## WMoTe4 (P-6m2), at 1 GPa
r²SCAN results
theoretical VBM–CBM gap: 0.8 eV

## monoclinic Cd1 Mg3 Te4 (Cm, no. 8)
PBEsol results
Mg-site bond length averaged over the 4 nearest neighbours: 2.789 Å

## hexagonal N2 Nb1 Ta1 (P-6m2, no. 187), (11-20) in-plane biaxial strain of +3%, no out-of-plane cell relaxation
PBEsol results
DOS within ~0.2 eV of EF: 0.205 states/eV per atom
⟨vF⟩: 3.789 10⁵ m/s

## tetragonal B1 N2 Sc1 (P4/mmm, no. 123)
PBE results
lowest optical phonon frequency at Γ (imaginary shown as negative): -742.7 1/cm

## Al4As2NSb (Pm)
PBE results
theoretical density: 3.939 g/cm3
average nearest-neighbour interatomic distance: 2.224 Å
a: 5.434 Å
lattice constant b: 3.844 Å
cell length c: 7.941 Å
lattice angle β of the conventional cell: 90.26 deg

## YSc2InN4 (R-3m)
PET-MAD-S 1.6+D3(BJ) (machine-learned potential) results
VRH shear modulus G: 125.0 GPa
Hill-averaged Young's modulus: 305.4 GPa
C11: 363.7 GPa
C12: 98.56 GPa
C13: 85.90 GPa
C33: 380.8 GPa

## monoclinic Ge1 O8 Si3 (C2/m, no. 12), biaxial ε∥ = -2.4%, (001) plane
PBEsol results
remark: without LO-TO splitting
maximum zone-center phonon frequency (no LO-TO splitting): 919 1/cm

## tetragonal Al4 Co1 Pt1 Ru2 (P4/mmm, no. 123)
MACE-MPA-0 (machine-learned potential) results
E_form: -0.8 eV per atom

## rhombohedral Ir1 O6 Sr3 Zn1 (R-3c, no. 167)
PBEsol results
E_form: -2.1 eV per atom

## AgCuAl (Imm2), on the lattice of NiCuAl
PBE results
average nearest-neighbour interatomic distance: 2.495 Å
Ag-site bond length averaged over the 12 nearest neighbours: 2.610 Å

## orthorhombic Al3 N2 P1 (Cmc2₁, no. 36)
PBEsol results
lowest optical phonon frequency at Γ (imaginary shown as negative): 166.0 1/cm
relative permittivity εr (electronic contribution, averaged over directions): 6.873
orientationally averaged refractive index in the long-wavelength limit: 2.622

## LuAuH2F2 (R3m)
PBE+D3(BJ) results
theoretical density: 7.812 g/cm3
average nearest-neighbour interatomic distance: 2.014 Å
a: 3.449 Å
cell length c: 25.50 Å
Au-site bond length averaged over the 3 nearest neighbours: 1.992 Å

## monoclinic Ba2 O9 Sr1 Ti3 (Cm, no. 8), biaxial ε∥ = +2.25%, (001) plane
SevenNet-l3i5 (machine-learned potential) results
cell volume per atom: 14 Å^3/atom

## quartz (silicon dioxide) (P3₂21, no. 154), biaxial ε∥ = +1.5%, (11-20) plane
PBEsol results
theoretical min. direct gap: 6.015 eV
experiment: unstrained SiO2 (P42/mnm): optical gap 8.75 eV (single crystal, 290 K, optical absorption threshold)

## trigonal Cd1 Sb2 Si1 (P3m1, no. 156)
PET-MAD-S 1.6 (machine-learned potential) results
E_form: 0.1 eV per atom

## cubic Ba2 O6 Ti1 Zr1 (Fm-3m, no. 225)
PBEsol results
cell volume per atom: 14 Å^3/atom